PET-MAD-S 1.6 (machine-learned potential) gives vacancy-ordered double perovskite Cs2SnCl6 (Fm-3m, cubic) a volume per atom of 31.9 A^3/atom. When it is measured, the volume is 30.97 Å³/atom (diffraction).

PBE+U predicts that Gd3Ir7Au2 (R-3m, rhombohedral) has a volume per atom of 18.6 A^3/atom.

SevenNet-0 (machine-learned potential) predicts that FeNi5O6 (C2/m, monoclinic) (+1% (001) biaxial strain) (remark: not the ground state) has a volume per atom of 9.7 A^3/atom.

PET-OMat-S+D3(BJ) (machine-learned potential) predicts that KBSi2O6 (P2_12_12_1, orthorhombic) (uniaxial [001] strain of -1.5%) has a volume per atom of 12.2 A^3/atom. Experiment gives unstrained KBSi2O6 (P212121) a volume of 12.23 Å³/atom (diffraction).

optB88-vdW predicts that TiGeSi (Fdd2) has a volume per atom of 15.5 A^3/atom.

PBEsol gives ZrTaC2 (P3m1, trigonal) a volume per atom of 11.8 A^3/atom.

PBEsol gives Hf3Si3P8 (C2) a volume per atom of 19.3 A^3/atom.

optB88-vdW gives HfZrTi2Te8 (P2/m, monoclinic) a volume per atom of 30.0 A^3/atom.